First-principles data

compound & symmetry & system & measured & functional & remark & V/N [Å³/atom] \\
\hline
Fe2 O14 P4 Sr1 & P-1, triclinic & +3% biaxial strain in the (001) plane & unstrained Fe2 O14 P4 Sr1 (P-1): volume 12.15 Å³/atom (298 K, diffraction) & DFT (PBEsol) & not the ground state & 12.7 \\
K1 Lu1 O6 Sn2 & Amm2, orthorhombic & at 1.5 GPa & - & r2SCAN meta-GGA & - & 13.1 \\